Simulation summary

| Compound | Space group | Case | Functional | Remark | Result | experiment |
|---|---|---|---|---|---|---|
| Co3CuSe4S4 | C2/m | +3% shear strain between [010] and [100] | LDA | - | density of states within about 0.4 eV of the Fermi level 0.650 states/eV per atom | - |
| rhombohedral Nb2Co3Cu | R-3m, #166 | -1% biaxial strain in the (10-10) plane | HSE06 | - | computed band gap 0.00 eV | - |
| Rb2KNF6 | Fm-3m | - | SCAN+rVV10 | - | volume 15.4 Å³ per atom | - |
| tetragonal Cu3S2Se | P-4m2, #115 | - | PBEsol | - | density of states within about 0.4 eV of the Fermi level 0.737 states/eV per atom | - |
| brannerite-type ZnV2O6 | - | -3% biaxial strain in the (010) plane | MS1 | - | computed band gap 2.29 eV | unstrained ZnV2O6 (C2/m): band gap 2.09 eV (powder, diffuse reflectance) |
| LiF2H | R-3m | +4.5% biaxial strain in the (11-20) plane | HSEsol | - | computed band gap 10.01 eV | - |
| C14H4S12 | P-1 | -3% biaxial strain in the (001) plane | mTASK | - | computed band gap 1.77 eV | - |
| trigonal Ir2AlIn | P-3m1, #164 | - | r²SCAN-L | - | density of states within about 0.4 eV of the Fermi level 0.404 states/eV per atom | - |
| cubic TiFe4Ir | F-43m, #216 | -2.4% uniaxial strain along [001] | rVV10 | - | energy relative to the unstrained cell 4.640 meV/atom; uniaxial stress, positive in tension -4.984 GPa | - |
| Cu2CdSiS4 | Pmn21 | at 2.5 GPa | HSE06 | - | computed smallest direct gap 2.487 eV; median energy of the optical transitions 7.149 eV | Cu2CdSiS4 (orthorhombic, Pmn21) at ambient pressure: band gap 2.45 eV |
| La2AuCu | Pmc21 | - | PET-MAD-S 1.6 (machine-learned potential) | doubtful: it relaxed to a cell whose proportions differ from the given one's by over 8% | shear modulus (Hill average) 15.58 GPa; Young's modulus (Hill average) 42.87 GPa; Poisson's ratio (Hill average) 0.376; longitudinal speed of sound in a polycrystal 3.029 km/s; transverse speed of sound in a polycrystal 1.349 km/s; elastic Debye temperature 152.8 K | - |
| tetragonal LaTi2B2 | I4/mmm, #139 | - | PET-OMat-S (machine-learned potential) | - | volume 17.1 Å³ per atom | - |
| hexagonal Eu4PdCuZn2 | P-6m2, #187 | - | r²SCAN+D3(BJ) | without LO-TO splitting | highest zone-center phonon frequency 220 cm⁻¹ | - |
| NiPd3Au3Al | Ama2 | - | SevenNet-0 (machine-learned potential) | doubtful: it relaxed to a cell whose proportions differ from the given one's by over 8% | highest zone-centre vibration of the computed cell 230.7 cm⁻¹; energy relative to the C2/c order -8.152 meV/atom | - |
| Mg4La4CdAg3In4 | P-43m | - | PET-OMat-S (machine-learned potential) | - | longitudinal speed of sound in a polycrystal 3.381 km/s; transverse speed of sound in a polycrystal 1.623 km/s; elastic Debye temperature 184.5 K | - |
| tetragonal AgAlSe2 | P-4m2, #115 | -1.5% biaxial strain in the (001) plane | HSEsol | - | computed band gap 1.77 eV | unstrained AgAlSe2 (chalcopyrite, I-42d): band gap 2.55 eV |
| KNbO3 | P4mm | -2% biaxial strain in the (110) plane | PBEsol | - | mean electron effective mass 0.38 electron masses | - |
| MnNi2Zn | R-3m | - | PBEsol | not the ground state | net magnetic moment 0.00 μB per atom | - |
| triclinic CdSnGePAs | P1, #1 | - | LDA | - | elastic Debye temperature 257.0 K | - |
| C28H26Sn2 | P-1 | - | SevenNet-0+D3(BJ) (machine-learned potential) | - | volume 10.8 Å³ per atom | - |
| CsClF2 | P63/mmc | - | BLYP | - | lowest optical phonon at the zone centre (negative if imaginary) 11.06 cm⁻¹ | - |
| monoclinic SnF4 | C2/c, #15 | - | HSE06+D3 | - | computed band gap 5.47 eV | - |
| tetragonal FeRuPt4Ni4 | P4mm, #99 | - | PET-OMat-S (machine-learned potential) | - | lowest optical phonon at the zone centre (negative if imaginary) 43.66 cm⁻¹ | - |
| TaCo5 | P-62m | on the lattice of TaCu5 | PBEsol | - | computed band gap 0.00 eV | - |